C3H5N7O2 (Cc): theory against experiment

Volume
- calculated, r²SCAN+rVV10: 9.3 Å³/atom
- experiment: 9.75 Å³/atom (173 K, diffraction)